Calculated properties

BiTaO4 in Cm, (010) surface, 3.9 Å film / DFT-PBEsol / ionization potential: 6.8 eV
RbK4F5, (110) film, approximately 11 Å thick, {321} in cubic notation, with cesium replacing the outermost potassium / HISS / ionization potential: 7.4 eV
Ga2TeSe in C2/m, sheet, 3 layers / HSE12 / ionization potential: 5.6 eV
Fr3IrF6(110) surface in #225, 10.2 Å thick film / DFT-PBEsol / ionization potential: 3.4 eV
ZrSe2 in #166, sheet, number of layers: 1 / DFT (LDA) / ionization potential: 5.8 eV; vs measured: ZrSe2 (P-3m1): ionisation energy = 6.12 eV (single crystal, (001) face, photoemission)
WMoS3Se, sheet / TPSS (remark: doubtful) / ionization potential: 5.9 eV
BaO, (10-10) film, thickness ≈ 8 Å, Sr substituted for the outermost Ba / rev-vdW-DF2 / ionization potential: 3.4 eV
Pb4GeTe5(100) surface in #79, 15.0 Å thick film / DFT-PBEsol / ionization potential: 4.7 eV